First-principles data

Compound, Symmetry, Case, Method, Remark, Result, experiment
Ba6PtSnO2, P4/mmm, -, WC, -, density of states within about 0.2 eV of the Fermi energy 0.567 states/eV per atom, -
double perovskite ScBa2TaO6, Fm-3m, P4/mmm order with 100% unlike pairs, r2SCAN meta-GGA, -, density 7.061 g/cm^3; average nearest-neighbour interatomic distance 2.196 Å; lattice constant a 8.248 Å, "ScBa2TaO6 (Fm-3m): a = 8.226 Å (powder, synchrotron X-ray diffraction)"
wurtzite zinc selenide, -, -2.4% biaxial strain in the (10-10) plane, PET-OMAD-S (machine-learned potential), -, ΔE vs. the undeformed cell 9.364 meV atom⁻¹; ⟨σ∥⟩ (tension positive) -2.795 GPa, -
GaPSe4, I-4, -, DFT (PBE), -, "lowest q = 0 optical phonon frequency ν_opt (minus sign if imaginary) 49.14 cm-1; orientationally averaged electronic relative permittivity εr,∞ 6.986; static refractive index n(0) averaged over directions 2.643", -
cubic LaAlO3, Pm-3m, -0.5% biaxial strain in the (001) plane, DFT (PBE), doubtful, hole conductivity effective mass (directional harmonic mean) 0.922 m_e, -
Sr2TiPbO6, Amm2, at 9 GPa, DFT (PBE), -, lattice constant a 7.995 Å; unit-cell parameter b 5.768 Å; unit cell dimension c 5.787 Å; density 6.550 g/cm^3; average nearest-neighbour interatomic distance 2.066 Å; shortest Sr–neighbor distance in the first coordination shell 2.610 Å, -
zirconium silicon sulfide, P4/nmm, +1.2% biaxial strain in the (001) plane, DFT (PBEsol), -, cell volume per atom 16.8 Å3/atom, unstrained ZrSiS (P4/nmm): volume = 16.95 Å³/atom (diffraction)
MgZnGe2O6, R3, -, SevenNet-0 (machine-learned potential), -, lowest q = 0 optical phonon frequency ν_opt (minus sign if imaginary) 120.7 cm-1, -